DFT results

C40H42 [P-1, #2], 1 GPa | HSE06+D3(BJ) | calculated bandgap energy: 2.0 eV; vs experimental value: C40H42 (P-1): optical gap 2.47 eV (film, optical absorption onset)
SnInAg [C2/m, #12] | WC | calculated bandgap energy: 0.0 eV
MoCr2WHf2 [C2/m, #12] | PBEsol | calculated bandgap energy: 0.0 eV
Mn6S4SeTe [Cm, #8], +0.5% uniaxial deformation along [001] | r2SCAN (remark: not the ground state) | calculated bandgap energy: 0.4 eV
CaGe4O9 [C2, #5], (010) biaxial strain, ε = -0.5% | PBEsol | calculated bandgap energy: 3.2 eV
Cd2AgCu3Si2S8 [C2, #5] | HSE06 | calculated bandgap energy: 2.2 eV
AsNi2GaO6 [R3, #146] | evGW0@r²SCAN | calculated bandgap energy: 2.9 eV
GaB2P2Sb [P3m1] | HSE06 | calculated bandgap energy: 0.9 eV
PtNiCo2Hf4 [Pmm2, #25] | r2SCAN | calculated bandgap energy: 0.0 eV
Pd6OsZn [P4/mmm, #123] | HSE06 | calculated bandgap energy: 0.0 eV
GeSi5 [P2/c, #13] | HSE06 | calculated bandgap energy: 1.1 eV
Ti2ZrSr3O9 [P-3m1, #164] | PBEsol+U | calculated bandgap energy: 2.4 eV